Calculations on Na2MgPbO4 (space group I-4m2, tetragonal) (under 3 GPa pressure) with GLLB-SC yield a calculated lowest direct band-gap energy E_dir of 3.124 eV.
With r2SCAN, we obtain for HfTaV4N6 (space group P3m1, trigonal) (-2.4% (10-10) biaxial strain, out-of-plane dimension fixed) (remark: doubtful) a strain energy of 26.62 meV per atom.
Calculations on Ge2Si (space group P3m1, trigonal) with GFN1-xTB (tight binding) yield a mean atomic volume of 23.5 A^3/atom.
With PBE, we obtain for a sheet of Ge2PtS3Se3 (+0.5% biaxial strain in its plane) a mean distance to the closest neighbouring atom of 2.452 Å, a vertical height h between the lowest and highest atoms of 3.068 Å, a shortest Ge–neighbor distance in the first coordination shell of 2.415 Å and a largest Ge–ligand distance in the first coordination shell of 2.585 Å.
With PBEsol, we obtain for WSiGe (space group P3212, trigonal) a formation energy per atom of -0.13 eV atom⁻¹.
With PBEsol, we obtain for W3MoSe6Te2 (space group P-6m2) (remark: doubtful: the gap is so narrow that the bands may be inverted) a direction-averaged hole mass mh (harmonic mean) of 1.166 mₑ.
With LDA, we obtain for AlB3N4 (space group Pm, monoclinic) a calculated energy gap of 2.60 eV.
With PBE0@PBE, we obtain for In3GaO6 (space group R3, rhombohedral) a calculated energy gap of 3.63 eV.
Calculations on Hf3NbN4 (space group R-3m, rhombohedral) (under biaxial strain of -3% in the (0001) plane) with PBE yield an out-of-plane strain normal to (0001) of 2.920 %.
With PBE, we obtain for HgCd4S4Se (space group I-4m2) a direction-averaged hole mass mh (harmonic mean) of 0.218 mₑ.
Calculations on HfPt3SSe7 (space group Pm, monoclinic) with PBE+D3(BJ) yield a mean atomic volume of 21.2 A^3/atom.
With PBE+D3(BJ), we obtain for In3GaSe3S (space group P3m1, trigonal) (under biaxial strain of +0.5% in the (0001) plane) a direction-averaged hole mass mh (harmonic mean) of 0.128 mₑ, a strain energy of 0.349 meV per atom and an average in-plane stress (tensile positive) of 0.432 GPa.
With PBEsol, we obtain for ScInO3 (space group R32, rhombohedral) (+3% (0001) biaxial strain, out-of-plane dimension fixed) a calculated energy gap of 2.47 eV.
Calculations on Sn3CGe2 (space group I-4m2) with PBE yield a mean atomic volume of 24.9 A^3/atom.
Calculations on W5Ta (space group Cmmm) with MACE-MPA-0 (machine-learned potential) (remark: without LO-TO splitting) yield a maximum zone-center phonon frequency (no LO-TO splitting) of 199 1/cm.
Calculations on GaAl2NP2 (space group I-4m2) with PET-OMAD-S (machine-learned potential) yield a formation energy per atom of -0.60 eV atom⁻¹.
With PET-MAD-S 1.6 (machine-learned potential), we obtain for InBN2 (space group P-4m2, tetragonal) (uniaxial strain ∥ [110]: +1.5%) (remark: without LO-TO splitting) a maximum zone-center phonon frequency (no LO-TO splitting) of 898 1/cm.
Calculations on TiWAl6 (space group P4/mmm, tetragonal) (under biaxial strain of -1.6% in the (001) plane) with EAM (force field) (remark: doubtful: it relaxed to a cell whose proportions differ from the given one's by over 8%) yield a strain energy of 2.580 meV per atom and an average in-plane stress (tensile positive) of -1.581 GPa.
With GW (G0W0@PBE), we obtain for rocksalt LiCl (space group Fm-3m, cubic) a calculated energy gap of 8.97 eV. Experimentally, it has a band gap of 9.4 eV (rock salt, mostly low-temperature values).
With SevenNet-0 (machine-learned potential), we obtain for Ge2Sn (space group I-4m2, tetragonal) a mean atomic volume of 27.9 A^3/atom.
With PET-OMat-S (machine-learned potential), we obtain for W2ReS6O3 (space group Cmmm, orthorhombic) a bulk modulus B0 of 92 GPa.
Calculations on β-NaFeO2-type ZnGeN2 with revPBE+D3(BJ) yield a CBM effective mass of 0.18 mₑ.
With PBEsol, we obtain for a sheet of GaTe (remark: doubtful) a direction-averaged hole mass mh (harmonic mean) of 2.214 mₑ.
Calculations on MnNiTe2 (space group R-3m, rhombohedral) with PBEsol yield a near-Fermi-level density of states (DOS, window half-width ≈ 0.2 eV) of 0.519 states/eV per atom, a mean magnitude of the group velocity on the Fermi surface of 4.533 10⁵ m/s, a near-EF spin polarization of 14.59 % and a largest atomic spin magnetic moment of 3.703 μB.
With PET-MAD-S 1.6 (machine-learned potential), we obtain for Ga2AsSb (space group R3m, rhombohedral) a mean atomic volume of 25.8 A^3/atom.
Calculations on La5N4P (space group C2/m, monoclinic) with PET-MAD-S 1.6 (machine-learned potential) (remark: without LO-TO splitting) yield a maximum zone-center phonon frequency (no LO-TO splitting) of 398 1/cm.
Calculations on Li2Mn3O6 (space group P-1, triclinic) with PBE+U yield a magnetization M of 0.00 μB per atom.
Calculations on β-GaAlO3 (under biaxial strain of +3.6% in the (010) plane) with RPBE yield a mean atomic volume of 11.3 A^3/atom.
With HSE06, we obtain for MnTe (space group Fm-3m, cubic) (remark: not the ground state) a largest atomic spin magnetic moment of 4.481 μB. Experiment gives MnTe (hexagonal NiAs type, P63/mmc) an ordered moment of 4.8 μB (for Mn, neutron diffraction).
Calculations on AuCuSb (space group P4/nmm) with PET-OMat-S (machine-learned potential) yield a single-crystal elastic constant C44 of 26.21 GPa.
Calculations on rhombohedral CrBr3 with rVV10 yield a magnetization M of 0.75 μB per atom. As measured, it has a saturation moment per atom of 0.769 μB (rhombohedral layered, single crystal, 2 K, SQUID magnetometry).
With PBEsol, we obtain for TiWO5 (space group Amm2, orthorhombic) (under biaxial strain of -2.4% in the (001) plane) (remark: doubtful) a strain energy of 25.47 meV per atom.